| compound | symmetry | system | theory | remark | result | experiment |
|---|---|---|---|---|---|---|
| InCuGa2O4 | P-6m2 | applied [0001]–[11-20] shear of +2.25% | DFT (r2SCAN) | doubtful: the gap is so narrow that the bands may be crossed or inverted | theoretical lowest direct bandgap 0.112 eV | - |
| Cs2CuBiBr6 | P4/mmm | - | DFT (LDA) | doubtful: it includes the strain energy of another functional's geometry | heat of formation -1.3 eV atom⁻¹ | - |
| 4H-SiC | - | (0001) in-plane biaxial strain of +1% | DFT (LDA) | doubtful: the result may have an error that comes from the set-up or the analysis | electron band mass 0.34 m_0 | unstrained SiC (4H, P63mc): electron mass = 0.36 m_e (300 K) |
| Sn3C2Ge | I-4m2 | - | PET-OMAD-S (machine-learned potential) | - | heat of formation 0.7 eV atom⁻¹ | - |
| PtPdGeSi | P21/m | - | PET-OMat-S (machine-learned potential) | - | average volume per atom 16 Å^3/atom | - |
| TiO2-II | Pbcn | +2% uniaxial strain along [010], other dimensions held | DFT (PBEsol) | - | average nearest-neighbour interatomic distance 1.875 angstrom; shortest bond length from O to its first coordination sphere 1.875 angstrom; longest O bond length in the first coordination shell 2.118 angstrom | - |
| V6FeGe | Pm-3 | - | revTPSS | - | electronic DOS in a window of about ±0.2 eV centered on the Fermi energy 0.945 states/eV per atom | - |
| Ta2O5 | I4/mmm | - | DFT (LDA) | - | heat of formation -3.0 eV atom⁻¹ | Ta2O5 (β, orthorhombic): formation enthalpy = -2045.3 kJ/mol |
| Rb2GeSe3 | C2/m | (001) in-plane biaxial strain of +1.5% | DFT (LDA) | - | electron band mass 0.88 m_0 | - |
| LuYAl2O6 | P4/mmm | at 6 GPa | AM05 | - | electron band mass 0.44 m_0 | - |
| CuAlTi2O6 | R3 | +2.4% biaxial strain in the (0001) plane, other dimensions held | AM05 | - | theoretical lowest direct bandgap 1.027 eV | - |
| Tl2TeCl6 | Fm-3m | - | DFT (PBEsol) | - | theoretical lowest direct bandgap 2.408 eV | - |
| Ti3C2Ge | P63/mmc | -1.2% biaxial strain in the (0001) plane | DFT (PBE) | - | lattice strain perpendicular to the (0001) planes 0.659 % | - |
| W2MoSi6 | C222 | -1% biaxial strain in the (010) plane | PET-OMAD-S (machine-learned potential) | without LO-TO splitting | highest phonon wavenumber at q = 0 (without LO–TO splitting) 426 1/cm | - |
| HfTiIr2Si4 | Pm | -1% uniaxial strain along [010] | rVV10 | - | theoretical band gap 0.0 eV | - |
| LaSnAlTiO6 | F-43m | - | DFT (PBE) | doubtful | orientationally averaged effective hole mass (harmonic average) 0.883 m_0 | - |
| GeBiSb3S7 | P3m1 | - | rev-vdW-DF2 | - | electron band mass 0.21 m_0 | - |
| GdYPt2Bi2 | R3m | - | PET-OMat-S (machine-learned potential) | without LO-TO splitting | highest phonon wavenumber at q = 0 (without LO–TO splitting) 164 1/cm | - |
| FeCdIn8 | C222 | - | WC | - | average volume per atom 24 Å^3/atom | - |
| GaAl5P3As3 | P3m1 | pressurized to 4 GPa | CHGNet 0.3.0 (machine-learned potential) | - | average volume per atom 21 Å^3/atom | - |
| BaSrO2 | P4/mmm | - | MACE-MPA-0 (machine-learned potential) | - | lowest optical-branch frequency at the BZ center (negative for an imaginary mode) 38.68 1/cm | - |
| YInGa2N4 | Pmmm | - | DFT (PBE) | doubtful | electronic DOS in a window of about ±0.2 eV centered on the Fermi energy 0.120 states/eV per atom | - |
| Cd5SSe2Te2 | Imm2 | - | MS2 | - | orientationally averaged effective hole mass (harmonic average) 0.216 m_0 | - |
| B1 GaAs | - | - | PBE+D3(BJ) | - | electronic DOS in a window of about ±0.2 eV centered on the Fermi energy 0.552 states/eV per atom; mean magnitude of the group velocity on the Fermi surface 9.353 10⁵ m/s; energy relative to zinc blende 239.6 meV/atom | - |
| FeCo3 | Cmmm | +1.2% biaxial strain in the (001) plane | MEAM (force field) | - | elastic strain energy 3.591 meV/atom; average in-plane normal stress (+ tensile, − compressive) 3.999 GPa | - |
| LiMnS2 | C2/m | - | DFT (PBEsol) | not the ground state | total magnetic moment per atom 0.0 μ_B/atom | - |
| TiAl3-type TaNi3 | - | - | PET-OMat-S (machine-learned potential) | - | heat of formation -0.3 eV atom⁻¹ | - |
| NiPd | Pm-3m | - | MACE-MPA-0 (machine-learned potential) | doubtful: the cell is unstable against strain in DFT | C11 145.5 GPa; C12 174.5 GPa; C44 111.8 GPa | - |
| MgSiO3 | R32 | - | DFT (PBEsol) | - | heat of formation -2.8 eV atom⁻¹ | MgSiO3 (I): formation enthalpy = -1548.9 kJ/mol (298.15 K, HF solution calorimetry) |
| Zn8S4Se3Te | P3m1 | - | DFT (r2SCAN) | - | orientationally averaged effective hole mass (harmonic average) 0.329 m_0 | - |
| HfZrSi2 | Cmmm | - | DFT (PBEsol) | doubtful: it includes the strain energy of another functional's geometry | heat of formation -0.6 eV atom⁻¹ | - |
| rock-salt KF | - | - | PET-OMat-S (machine-learned potential) | - | average volume per atom 20 Å^3/atom | volume = 19.11 Å³/atom (diffraction) |